Computed values

[DFT-PBEsol] SrPbTi2O6 (space group P4/mmm, tetragonal): calculated band gap = 1.85 eV; vs lab value: Pb0.5Sr0.5TiO3 (alloy): optical gap = 3.55 eV (film)
[GW (G0W0@PBE)] niobium nitride (space group I4_1md, tetragonal), -2.25% (001) biaxial strain: calculated band gap = 0.43 eV; vs lab value: unstrained NbN (Fm-3m): band gap = 0 eV (a metal, no gap)
[DFT-PBE] B2Al3AsSb4 (space group Imm2, orthorhombic): calculated band gap = 0.00 eV
[r2SCAN+rVV10] K2ClBr (space group R-3m, rhombohedral), -1% (0001) biaxial strain: calculated band gap = 5.19 eV
[DFT-PBEsol] InBP2 (space group R3m, rhombohedral), at 4.5 GPa: calculated band gap = 0.00 eV
[HSE06@PBE] SnBiInTe4, 2D sheet, isotropic in-plane strain of +0.75%: calculated band gap = 0.64 eV
[GFN1-xTB (tight binding)] NbSi3C2Ge2 (space group Cm, monoclinic): calculated band gap = 0.00 eV
[GW (G0W0@PBEsol)] yttrium niobate (space group Cmmm, orthorhombic): calculated band gap = 3.84 eV; vs lab value: YNbO4 (monoclinic fergusonite, C2/c): band gap = 4.56 eV (powder, 300 K, diffuse reflectance)
[DFT-PBE] AgCuAl6 (space group P4/mmm), +0.8% biaxial strain in the (001) plane: calculated band gap = 0.00 eV
[DFT-r2SCAN] Y2Mn2S7 (space group Fd-3m, cubic), FM: calculated band gap = 0.00 eV
[HSE06+D3(BJ)] Rb6BiAs (space group P4/mmm, tetragonal), at 4.5 GPa: calculated band gap = 1.40 eV
[DFT-r2SCAN] MgGeO3 (space group R32): calculated band gap = 3.70 eV; vs lab value: MgGeO3 (Pbca): optical gap = 5.68 eV (polycrystal, 295 K, diffuse reflectance)
[HSE06@PBE] LaBiS3 (space group P3m1, trigonal): calculated band gap = 2.28 eV
[rSCAN] Ge3Si (space group P3m1, trigonal), -0.75% (0001) biaxial strain: calculated band gap = 0.52 eV
[DFT-PBEsol] Ti8CN3 (space group C222, orthorhombic), +1.2% (001) biaxial strain: calculated band gap = 0.00 eV
[rev-vdW-DF2] BaSn2PAs (space group P4mm, tetragonal): calculated band gap = 0.00 eV